Formula	Space group	Case	measured	Method	Result
As3 S6 Sc1	P6_3	-	-	r2SCAN+rVV10	magnetization M 0.0 μB per atom
PbTiO3	Pcca	-	PbTiO3 (tetragonal, P4mm): highest zone-centre phonon = 794 cm⁻¹ (single crystal, A1(LO3) mode, Raman)	r2SCAN, harmonic	softest optical mode frequency at the Γ point (r2SCAN, negative for an unstable mode) -10 1/cm; highest optical phonon frequency at the Gamma point calculated with r2SCAN without LO/TO splitting 847 1/cm; min. cell-doubling phonon freq. (r2SCAN, imaginary as negative) -18 1/cm; frequency of the most unstable phonon mode from r2SCAN (negative, or 0 if all modes are stable) -18 1/cm; phonon cutoff frequency from r2SCAN 849 1/cm
Ag1 F3 Ge1	Pbca	-	-	r2SCAN meta-GGA	V/N 17 Å^3/atom
LiMnO2	P21/c	-	LiMnO2 (Pmmn): formation enthalpy = -839.4 kJ/mol, or -2.175 eV/atom (powder, 300 K)	r2SCAN+U	heat of formation -2.1 eV per atom
manganese chromium oxide (Mn6CrO7)	P-4m2	-	-	r2SCAN+U	magnetization M 0.0 μB per atom
lanthanum platinum oxide (La2PtO5)	P2_1/c	-	-	r2SCAN+rVV10	magnetization M 0.0 μB per atom
La3Sn	Pm-3n	-	-	r2SCAN meta-GGA	density ρ 6.58 g/cc; energy above the convex hull of competing phases 88 meV per atom; atomisation energy per atom 4.22 eV per atom; electronic DOS g(EF) 0.79 per eV per atom
lanthanum yttriate (LaYO3)	Cm	(401)-oriented surface	-	r2SCAN meta-GGA	surface energy 1.0 J/m2